Simulation summary

When Ge₂SSe (space group No. 31) is calculated with DFT-LDA (remark: without LO-TO splitting), the highest optical phonon frequency at Γ is 285 cm^-1.
When Ti₂InS₄I (space group No. 123) is calculated with DFT (PBE) (remark: without LO-TO splitting), the highest optical phonon frequency at Γ is 279 cm^-1.
When zinc blende HgTe is calculated with DFT (PBE) (remark: without LO-TO splitting), the highest optical phonon frequency at Γ is 98 cm^-1. When HgTe (zinc blende, F-43m) is measured, the highest zone-centre phonon is 116 cm⁻¹ (film, 1.5 K, resonant Raman scattering).
When Zn₄SSeTe₂ (space group No. 111) is calculated with PET-OMat-S+D3(BJ) (machine-learned potential) (remark: without LO-TO splitting), the highest optical phonon frequency at Γ is 265 cm^-1.
We ran DFT (PBEsol) on L12 AgCu₃ ((001) plane strained biaxially by -2%) (remark: without LO-TO splitting) and found that its highest optical phonon frequency at Γ is 245 cm^-1.
We ran r2SCAN meta-GGA on NbAl₂SbO₈ (space group No. 8) (remark: without LO-TO splitting) and found that its highest optical phonon frequency at Γ is 945 cm^-1.
We ran DFT (PBEsol) on Hf₂ZrBa₃O₉ (space group No. 123) (biaxially strained by +1% in the (001) plane, cell otherwise fixed) (remark: without LO-TO splitting) and found that its highest optical phonon frequency at Γ is 731 cm^-1.
We ran PET-OMat-S (machine-learned potential) on AlCuGd (space group No. 194) (remark: without LO-TO splitting) and found that its highest optical phonon frequency at Γ is 275 cm^-1.
We ran MACE-MPA-0+D3(BJ) (machine-learned potential) on Zn₃Hg₃STe₅ (space group No. 156) (remark: without LO-TO splitting) and found that its highest optical phonon frequency at Γ is 258 cm^-1.
We ran r2SCAN meta-GGA on Cd₅S₂SeTe₂ (space group No. 160) (uniaxial strain ε = -1.5% along [0001]) (remark: without LO-TO splitting) and found that its highest optical phonon frequency at Γ is 286 cm^-1.
We ran DFT (PBEsol) on TiHfN₂ (space group No. 123) (uniaxial strain ε = -1.6% along [110]) (remark: without LO-TO splitting) and found that its highest optical phonon frequency at Γ is 628 cm^-1.
When LuF₃ (space group No. 164) (P = 8 GPa) is calculated with DFT (PBEsol) (remark: without LO-TO splitting), the highest optical phonon frequency at Γ is 503 cm^-1. Measurements on LuF3 (Pnma) at ambient pressure find a highest zone-centre phonon of 528 cm⁻¹ (295 K, polarized Raman).